First-principles data

Q: What does HSE06 hybrid DFT give for Sr2ZnCdO2Te2 [Cm, #8]?
A: The computed E_gap is 2.43 eV.

Task: estimate the HISS+SOC result for MgTi3N [Pm-3m].
Answer: computed E_gap 0.00 eV

Task: estimate the PBE0 result for Cd2Zn2SeTe3 [P-4m2, #115].
Answer: computed E_gap 2.22 eV

Task: estimate the DFT-LDA result for Na3LiCl3Br [P4/mmm, #123].
Answer: computed E_gap 4.65 eV

Q: What does SOGGA give for PbHgSTe [Pmm2] (on the lattice of CdHgSTe)?
A: The computed E_gap is 0.36 eV.

Task: estimate the DFT (PBEsol) result for BaCdCu [P-6m2, #187].
Answer: computed E_gap 0.00 eV

Task: estimate the r2SCAN meta-GGA result for TaC [Cmcm, #63] (using the TaB cell parameters).
Answer: computed E_gap 0.00 eV

Task: estimate the DFT (PBEsol) result for Ag2In [Fd-3m, #227].
Answer: computed E_gap 0.00 eV

Q: What does WC give for TiAuAl [P6_3/mmc, #194]?
A: The computed E_gap is 0.00 eV.

Task: estimate the HSE06 hybrid DFT result for HfMoSn2S8 [C2/m, #12] (pressure: 0.5 GPa).
Answer: computed E_gap 0.00 eV

Q: What does r2SCAN meta-GGA give for RhCuTe4 [P2/m]?
A: The computed E_gap is 0.00 eV.

Q: What does DFT (PBEsol) give for Au4Pd3 [I4/mmm, #139] (using the Au4Cu3 cell parameters)?
A: The computed E_gap is 0.00 eV.

Task: estimate the evGW@r2SCAN result for NaAlAsH [P63mc] (+2% uniaxial strain along [11-20], other dimensions held).
Answer: computed E_gap 3.31 eV

Q: What does DFT-LDA give for ScYO2 [R-3m, #166]?
A: The computed E_gap is 0.00 eV.

Q: What does mTASK give for SiSeS [P2/m, #10]?
A: The computed E_gap is 1.70 eV.

Q: What does HSE06 hybrid DFT give for LaCuAs [P-6m2, #187]?
A: The computed E_gap is 0.00 eV.

Q: What does HSE06 hybrid DFT give for ZrMnPt [P4/nmm, #129] (remark: not the ground state)?
A: The computed E_gap is 0.00 eV.

Task: estimate the mBEEF result for Pb6S5 [C2/m, #12] (+2% biaxial strain parallel to (001), zero out-of-plane strain).
Answer: computed E_gap 0.00 eV

Q: What does HSE06 hybrid DFT give for α-AgGaO2 [R-3m]?
A: The computed E_gap is 2.07 eV.
In experiments on it, the band gap is 2.5 eV (3-layer polytype, powder, diffuse reflectance).

Q: What does HSE06 hybrid DFT give for AgBi3O6 [P2/m, #10]?
A: The computed E_gap is 1.51 eV.

Task: estimate the DFT (PBEsol) result for BaCuSbSe3 [P2_1/m, #11].
Answer: computed E_gap 0.48 eV

Task: estimate the r2SCAN+rVV10 result for SnC2N2S2 [P-1, #2].
Answer: computed E_gap 2.61 eV
Experimentally, SnC2N2S2 (P-1) has an optical gap of 3.37 eV (powder, diffuse reflectance).

Task: estimate the vdW-DF-cx result for Sc2AgSn [Fm-3m, #225].
Answer: computed E_gap 0.00 eV

Q: What does r2SCAN meta-GGA give for HfSnO4 [Cmmm]?
A: The computed E_gap is 3.05 eV.